Simulation summary

FeBaO2 (No. 63) was studied in r2SCAN+U, where its formation energy equals -2.21 eV atom⁻¹. Within r2SCAN, Mn3N2 (No. 167) is found to have a formation energy of -0.47 eV atom⁻¹. Experimentally, Mn3N2 (I4/mmm) has a formation enthalpy of -194 kJ/mol (give or take 0.016, for the composition Mn₃N₁.₉₅, by oxide melt solution calorimetry). Hf2SrBaO6 (No. 132) was studied in r2SCAN+rVV10, where its formation energy equals -3.70 eV atom⁻¹. RaCaMo2O8 (P-3m1) was studied in HSE06, where its formation energy equals -2.52 eV atom⁻¹. Within r2SCAN, CrO2H2 (No. 98) is found to have a formation energy of -1.27 eV atom⁻¹. Within r2SCAN, Ba4GeSiO4 (No. 31) is found to have a formation energy of -2.44 eV atom⁻¹. InTi2B (No. 194) was studied in r2SCAN, where its formation energy equals -0.45 eV atom⁻¹. Se6Br3Cl (P1) was studied in r2SCAN+D4, where its formation energy equals -0.12 eV atom⁻¹. CH4O2Se (No. 2) was studied in PBE+D3, where its formation energy equals -0.46 eV atom⁻¹. Within r2SCAN, BT8 Si is found to have a formation energy of 0.20 eV atom⁻¹. CoNi2SiS4 (No. 5) was studied in r2SCAN, where its formation energy equals -0.51 eV atom⁻¹. Within PBE, BeNi2TbSi (No. 107) is found to have a formation energy of -0.58 eV atom⁻¹. Within r2SCAN+rVV10, Ag2KSI (No. 42) is found to have a formation energy of -0.63 eV atom⁻¹. Within HSE06, Fe2Sr3TeO9 (No. 165) is found to have a formation energy of -2.18 eV atom⁻¹. Within r2SCAN+rVV10, LaNa3Br6 (No. 148) is found to have a formation energy of -1.95 eV atom⁻¹. Within r2SCAN+U+rVV10, Co2PO4F (No. 141) is found to have a formation energy of -2.08 eV atom⁻¹.